Simulation summary

With DFT-PBEsol, we obtain for MgGeAsP (#24) a v_L (polycrystal) of 5.214 km s⁻¹, a polycrystalline transverse sound velocity of 2.748 km s⁻¹ and a θ_D from elastic constants of 320.7 K.
With HISS, we obtain for HfZrCN (#51) an electronic density of states near the Fermi level (within about 0.2 eV) of 0.284 states/eV per atom.
Calculations on BiIn (#123) with DFT-r2SCAN yield a volume of 30 Å³/atom. Measurements on BiIn (P4/nmm) find a volume of 29.88 Å³/atom (diffraction).
Calculations on cubic boron monoarsenide (#216) (-0.8% uniaxial strain along [110]) with DFT (LDA) yield a total energy per atom referenced to zero strain of 0.880 meV/atom and a uniaxial tensile stress (negative in compression) of -2.610 GPa.
Calculations on CdI2-type silicon(IV) sulfide with SevenNet-0+D3(BJ) (machine-learned potential) yield a lowest optical-branch frequency at the BZ center (negative for an imaginary mode) of 169.5 cm-1.
With DFT-r2SCAN, we obtain for Ta5NbC4 (P4/m) (at 6 GPa) an a of 6.146 Å, a length of lattice vector c of 3.125 Å, a ρ of 14.71 g/cm3, an average nearest-neighbor distance of 2.308 Å, a shortest bond length from C to its first coordination sphere of 2.299 Å and a longest center-to-vertex distance in the C coordination polyhedron of 2.601 Å.
With MACE-MPA-0 (machine-learned potential), we obtain for TaNbMoAl (#99) a stiffness matrix element C44 of 63.64 GPa, a Poisson's ratio (Hill) of 0.324, a v_L (polycrystal) of 5.173 km s⁻¹, a polycrystalline transverse sound velocity of 2.643 km s⁻¹ and a θ_D from elastic constants of 343.9 K.
Calculations on MgHg2S3 (Cc) (+1.2% uniaxial strain along [010]) with B3PW91 yield a calculated VBM–CBM gap of 1.9 eV.